Calculated properties

With PET-OMat-S (machine-learned potential), we obtain for Ga_Ge (site 2 of 2) in Sn2GeSi5 (No. 156) (substituted fraction x = 1/6) an energy of substitution of 0.21 eV.

Calculations on Sr2InGa3S8 (No. 16) with vdW-DF3-opt1 (remark: doubtful: it includes the strain energy of another functional's geometry) yield a heat of formation of -1.24 eV/atom.

Calculations on Ta3Ru (No. 225) with PBEsol yield a density of states within about 0.2 eV of the Fermi energy of 0.578 states/eV per atom and a mean magnitude of the group velocity on the Fermi surface of 5.269 10⁵ m/s.

With optPBE-vdW, we obtain for FeCoHfSi2 (I-4m2) a density of states within about 0.4 eV of the Fermi energy of 0.544 states/eV per atom.

With HISS, we obtain for V_I^0 (next to 3 K and 3 Rb) in RbK2I3 (No. 164) (24 atoms/cell) a calculated widest gap in the density of states around EF of 3.953 eV, a calculated energy separation between the highest filled and lowest empty states of 0.274 eV, a net spin magnetisation per cell of 1 Bohr magnetons and a maximum spin magnetic moment on a single atom of 0.027 Bohr magnetons.

With HSE06, we obtain for H_i^0 in Zr3B4 (No. 71) (35 atoms/cell) a density of states within about 0.4 eV of the Fermi energy of 0.277 states/eV per atom.

With r2SCAN, we obtain for Zr substituting for Ca (next to 4 Ag and 4 Zn) in Ca3Ag2Zn (P4/mmm) (1 in 12) a length of lattice vector a of 3.642 Å, a c-axis lattice parameter of 10.98 Å, a ⟨dNN⟩ (dopant site, 8-fold coordination) of 2.895 Å and a lattice volume change on a per-atom basis of -2.321 %.

With GAM, we obtain for the (110) Ge3Te4 surface (No. 12) (11.4 Å thick) a density of states within about 0.2 eV of the Fermi energy of 0.374 states/eV per atom.

Calculations on the (110) Ag4Cu surface (No. 123) (8.1 Å thick) with SevenNet-0 (machine-learned potential) yield a surface formation energy of 0.91 J m⁻².

With PET-MAD-S 1.6 (machine-learned potential), we obtain for RaCa2As2 (No. 164) a stiffness matrix element C44 of 24.84 GPa, a Poisson's ratio νH in the Hill approximation of 0.268, a polycrystalline longitudinal sound velocity of 3.933 km s⁻¹, a shear sound speed (polycrystalline) of 2.216 km s⁻¹ and a Debye temperature from elastic constants of 225.5 K.

With LDA, we obtain for the (0001) Au2Sb surface (No. 194) (12.8 Å thick) a calculated bandgap of 0.00 eV.

With r²SCAN+rVV10, we obtain for a neutral Te vacancy (next to 1 Mg, 2 Pb and 3 Sn) in MgPbSn2Te4 (P2/m) (32-atom cell, from the pure elements) (remark: doubtful: it includes the strain energy of another functional's geometry) a formation enthalpy of 2.42 eV.

With HSE06, we obtain for the (101) surface of Ag2In2Sn (P4/mbm) (9.1 Å film) (remark: doubtful: it includes the strain energy of another functional's geometry) a surface formation energy of 0.42 J m⁻².

Calculations on Y3NiGa3Si2 (No. 189) with PET-OMat-S (machine-learned potential) yield an incompressibility of 84 GPa.

With PBEsol, we obtain for the (001) ZnAs2 surface (No. 14) (3.9 Å thick) a surface formation energy of 0.54 J m⁻².

Calculations on Tl_Si (site 1 of 2) in β-B3Si (substituted fraction x = 1/16) with GW (G₀W₀@HSE06) yield a calculated energy separation between the highest filled and lowest empty states of 0.859 eV.

With HSE06, we obtain for Mg_In in Cu2InMnSe4 (No. 121) (substituted fraction x = 1/4) a net spin magnetisation per cell of 15 Bohr magnetons and a maximum spin magnetic moment on a single atom of 4.237 Bohr magnetons.

Calculations on Ru2Ir3Co2 (No. 12) with vdW-DF2 yield a density of states within about 0.2 eV of the Fermi energy of 1.243 states/eV per atom, a spin polarization near EF of -5.36 % and a maximum spin magnetic moment on a single atom of 1.280 Bohr magnetons.

Calculations on At2BrCl5 (Cm) with r²SCAN+D3(BJ) (remark: doubtful: it relaxed to a cell whose proportions differ from the given one's by over 8%) yield an incompressibility of 12 GPa.

Calculations on TiSn3S6Se2 (No. 5) with DD-PBE0+SOC yield a calculated widest gap in the density of states around EF of 0.782 eV and a calculated energy separation between the highest filled and lowest empty states of 0.782 eV.

With PET-MAD-S 1.6 (machine-learned potential), we obtain for Nb4Pd8TlInGa2 (No. 69) a heat of formation of -0.34 eV/atom.

Calculations on v_V^0 in VSnS4 (No. 14) (relative to the pure elements, supercell of 24 atoms) with SevenNet-l3i5 (machine-learned potential) yield a formation enthalpy of 1.99 eV.

With r²SCAN+D3(BJ), we obtain for IrSnS4 (No. 10) a heat of formation of -0.54 eV/atom.

Calculations on Se_Sn^0 (next to 2 S and 2 Se) in a sheet of Sn3Se3S (28 atoms/cell) with HSE06 (remark: doubtful) yield an electron affinity χ of 4.77 eV.

With PBEsol, we obtain for a (100) thin film of V3Ga2 (roughly 10 Å in thickness, outermost Ga sites occupied by Al) a density of states within about 0.2 eV of the Fermi energy of 0.911 states/eV per atom, a spin polarization near EF of -5.67 % and a maximum spin magnetic moment on a single atom of 0.110 Bohr magnetons.

With PET-OMat-S (machine-learned potential), we obtain for Ca4Tl4S4Br3Cl (No. 160) (remark: doubtful: it includes the strain energy of another functional's geometry) an alloy formation enthalpy from the R3m parent compounds CaTlSCl and CaTlSBr of 0.005 meV per atom.

With PET-MAD-S 1.6 (machine-learned potential), we obtain for Cu substituting for Ir (next to 12 Ir) in RuIr3 (P-6m2) (1 in 27) an energy of substitution of 0.24 eV.

Experimentally, MgO (Fm-3m) has a volume of 9.35 Å³/atom (300 K, diffraction). Calculations on MgO (No. 186) with BLYP yield an atomic volume of 12.4 Å^3/atom.

Calculations on GaBi2 (No. 139) with PBEsol (remark: without LO-TO splitting) yield an ω_max(Γ) of 102 1/cm.

With r2SCAN, we obtain for Zn2In3 (No. 127) a length of lattice vector a of 7.155 Å, a c-axis lattice parameter of 4.262 Å, a ρ of 7.233 g/cc, a mean NN distance of 2.750 Å and a shortest interatomic distance of 2.517 Å.

Calculations on the (11-20) surface of MgHf2C (R-3m) (9.8 Å film) with r²SCAN+SOC yield an E_vac − EF of 3.37 eV.

Calculations on the (110) TaNbCrRu surface (No. 99) (4.4 Å thick) with PBEsol+SOC (remark: doubtful) yield an E_vac − EF of 4.49 eV.